Calculated properties

1. MnFe2Sn (space group P4/mmm): LDA total magnetic moment per atom 0.3 μ_B/atom; vs experimental value: MnFe2Sn (P63/mmc): saturation moment per atom 1.468 μB (polycrystal, 10 K)
2. TaInSr2O6 (space group C2/m), +3% biaxial strain in the (100) plane, other dimensions held: HSE06@PBE calculated Eg (direct) 5.090 eV; vs experimental value: unstrained TaInSr2O6 (P21/c): band gap 3.84 eV (powder, diffuse reflectance)